PET-OMat-S+D3(BJ) (machine-learned potential) gives Cd6 S1 Se1 Te4 in P3 a formation energy of -0.4 eV/atom. PBEsol gives PtNiSi(110) surface in F$\bar{4}$3m, no. 216 (3.9 Å slab) a work function of 5.2 eV. PBEsol gives Ca$_{3}$CdO$_{4}$(110) surface in P4/mmm, no. 123 (4.8 Å slab) an ionization potential of 4.1 eV. PBE predicts that WO3 in Cmcm has a calculated widest gap near the Fermi level of 1.269 eV and a calculated gap between filled and empty levels of 1.269 eV. Measurements on WO3 (phase not stated) find a band gap of 2.6 eV (direct). PBE+D3 predicts that LiH(110) surface in Fm$\bar{3}$m, no. 225 (14.1 Å slab) (remark: doubtful: it includes the strain energy of another functional's geometry) has a surface energy of 1.0 J/m2. PBEsol predicts that the (101) surface of InTe in I4/mcm (5.4 Å film) has a mean distance to the nearest neighbour of 2.880 Å, a distance between the film's outermost nuclei of 3.494 Å and a shortest distance between two atoms of 2.795 Å. SevenNet-0+D3(BJ) (machine-learned potential) predicts that Li$_{4}$GeS$_{4}$ in Cmcm, no. 63 has a volume of 18 Å³/atom. As measured, Li4GeS4 (Pnma) has a volume of 18.59 Å³/atom (diffraction). PBEsol gives the (11-20) surface of AlB2 in P6/mmm (7.5 Å film) a mean distance to the nearest neighbour of 1.910 Å, a distance between the film's outermost nuclei of 6.431 Å and a shortest distance between two atoms of 1.656 Å. MACE-MPA-0 (machine-learned potential) predicts that NbW$_{4}$ in R$\bar{3}$m, no. 166 has a formation energy of 0.0 eV/atom. LDA predicts that Al substituting for Ge in Cu2FeGeS4 in I-42m (1 in 4) (remark: not the ground state) has a density of states within about 0.4 eV of the Fermi level of 0.417 states/eV per atom, a spin polarisation near the Fermi level of -38.33 %, a net spin moment of the cell of 16.09 μB and a largest spin moment on one atom of 3.082 μB. LDA predicts that a (001) film of Sr2MnO4 (about 12 Å thick, with Pb for the outermost Sr) has a work function of 4.4 eV. PBEsol predicts that arsenic incorporated on the silicon sublattice (AsSi) in ThSiS in I4/mmm, no. 139 (1 in every 10 substituted) has a substitution energy of -0.8 eV. PBE+D3(BJ) gives a two-dimensional structure of TiSSe in P6$_{3}$mc, no. 186 (2-layer slab) a mean distance to the nearest neighbour of 2.454 Å, a height between the outermost atoms of 8.951 Å and a mean spacing of the layers of 5.953 Å. PET-OMAD-S (machine-learned potential) predicts that Pd$_{6}$SiGe$_{2}$ in P$\bar{6}$, no. 174 has a formation energy of -0.6 eV/atom. PBEsol predicts that Ge$_{3}$STe$_{2}$(010) surface in Cm, no. 8 (6.1 Å slab) has an ionization potential of 4.7 eV. HSEsol gives ordered KMg$_{0.5}$Zn$_{0.5}$F$_{3}$ in Fm$\bar{3}$m, no. 225 a calculated widest gap near the Fermi level of 8.120 eV and a calculated gap between filled and empty levels of 8.120 eV. PBE gives CoSi$_{2}$ in P$\bar{3}$m1, no. 164 a volume of 12 Å³/atom. Measurements on CoSi2 (Fm-3m) find a volume of 12.87 Å³/atom (diffraction). LDA gives Si$_{3}$CGe$_{2}$(100) surface in I$\bar{4}$m2, no. 119 (3.6 Å slab) (remark: doubtful: the gap is so narrow that the bands may be crossed or inverted) a calculated band gap of 0.1 eV. PBEsol gives the (110) surface of YScInN3 in I4mm (9.3 Å film) a mean distance to the nearest neighbour of 2.234 Å, a distance between the film's outermost nuclei of 7.141 Å and a shortest distance between two atoms of 2.144 Å. PBEsol predicts that Mo$_{2}$Ni$_{3}$P(10$\bar{1}$0) surface in P6$_{3}$/mmc, no. 194 (12.2 Å slab) has a mean distance to the nearest neighbour of 2.385 Å, a distance between the film's outermost nuclei of 10.93 Å and a shortest distance between two atoms of 2.215 Å. LDA predicts that tellurium incorporated on the antimony sublattice (TeSb) (site 3 of 5) in Ga$_{3}$Al$_{3}$AsSb$_{5}$ in P1, no. 1 (1 in every 10 substituted) has a lattice constant a of 4.283 Å, a lattice constant b of 7.379 Å, a lattice constant c of 11.23 Å, a mean distance from the doped site to its 4 nearest neighbours of 2.719 Å and a change in volume per atom of 0.935 %. PBE+U gives vanadium incorporated on the hafnium sublattice (site 3 of 3) in ordered Hf$_{1.5}$Zr$_{1.5}$N$_{2}$O$_{3}$ in Cm, no. 8 (with 16.7% vanadium) a net spin moment of the cell of 1 μB and a largest spin moment on one atom of 1.050 μB. PBE predicts that a neutral Ge vacancy in GeSi2N4 in P21/m (28-atom cell, from the pure elements) has a formation energy of 8.8 eV. PBE gives lead incorporated on the scandium sublattice (PbSc) (site 2 of 2) in CdSc$_{2}$S$_{4}$ in I$\bar{4}$, no. 82 (1 in every 10 substituted) a calculated widest gap near the Fermi level of 1.333 eV and a calculated gap between filled and empty levels of 0.133 eV. As measured, undoped CdSc2S4 (spinel, Fd-3m) has an optical gap of 2.3 eV (optical absorption). rSCAN predicts that FeCo$_{7}$ in P4/mmm, no. 123 has a density of states within about 0.4 eV of the Fermi level of 0.741 states/eV per atom, a spin polarisation near the Fermi level of -67.40 % and a largest spin moment on one atom of 2.840 μB. MACE-MPA-0 (machine-learned potential) predicts that spinel MgGa$_{2}$O$_{4}$ in Fd$\bar{3}$m, no. 227 has a volume of 11 Å³/atom. PET-OMat-S (machine-learned potential) gives W2MoSi6 in I4/mmm (remark: without LO-TO splitting) a highest zone-center phonon of 431 cm-1. GLLB-SC predicts that ordered Hf$_{0.5}$Ti$_{0.5}$Se$_{2}$(010) surface in P2$_{1}$/m, no. 11 (7.7 Å slab) has a calculated band gap of 1.5 eV. PBEsol gives In$_{3}$AlGa$_{2}$Zn$_{3}$O$_{12}$ in Cm, no. 8 a formation energy of -1.9 eV/atom. PBE gives potassium lutetium tetrafluoride in R3̄m a volume of 16 Å³/atom. HSE06@PBE predicts that Hg substituting for Al in Li3GaAl2O6 in C2/m (1 in 6) has a calculated widest gap near the Fermi level of 3.502 eV, a calculated gap between filled and empty levels of 0.937 eV, a net spin moment of the cell of 1 μB and a largest spin moment on one atom of 0.221 μB. SevenNet-l3i5 (machine-learned potential) predicts that LiGaO$_{2}$(001) surface in I4$_{1}$/amd, no. 141 (10.7 Å slab) has a surface energy of 1.0 J/m2.